[PBEsol+DMFT] Cu6NbO8 (Fm-3m): max. long-lived d moment (PM state) = 0.844 Bohr magnetons, instantaneous d-shell moment (maximum over sites) = 0.945 Bohr magnetons
[TASK] strontium metasilicate (SrSiO₃) (R-3m): theoretical energy gap = 6.83 eV
[vdW-DF-cx] TaW2Mo2 (R-3m), (0001) surface, 9.1 Å film: work function Φ = 3.77 eV
[rVV10] Pt₂HfS₃Se₃ (Cm), nanosheet, 1 layer (remark: doubtful): CBM depth below vacuum = 5.09 eV
[PBEsol] In₃As₂Sb (110) surface (Cmc2₁), 8.6 Å film: CBM depth below vacuum = 3.91 eV
[HSE06] Y₈As₄P₃S (R-3m), neutral yttrium vacancy (next to 3 As, 2 P and 1 S), 32-atom cell, from the pure elements (remark: doubtful: it includes the strain energy of another functional's geometry): formation energy E_f = 6.01 eV
[r²SCAN+SOC] V3C2Si (P63/mmc), Al substituting for Si, 1 in 8: electronic density of states near the Fermi level (within about 0.4 eV) = 0.635 states/eV per atom
[BEEF-vdW] Pt5Ag4 (I4/mmm): electronic density of states near the Fermi level (within about 0.4 eV) = 0.734 states/eV per atom
[optB86b-vdW] NiAs-type IrSb (remark: doubtful: it includes the strain energy of another functional's geometry): enthalpy of formation = -0.15 eV atom⁻¹
[HSEsol] copper germanium selenide (Cu₂GeSe₃) (Cmc2₁), (100) facet, 5.8 Å film: theoretical smallest valence-to-conduction band gap at the same k-point = 1.983 eV; vs experimental value: bulk Cu2GeSe3 (Imm2): band gap = 0.78 eV
[PBEsol] Al₅Co₂ (P6₃/mmc), germanium at the aluminum position (next to 10 Al and 3 Co), 1 in 20: ΔE_sub = 0.63 eV
[HSE06] Sc5O2 (P-1), neutral O vacancy, 28-atom cell: electronic density of states near the Fermi level (within about 0.4 eV) = 0.736 states/eV per atom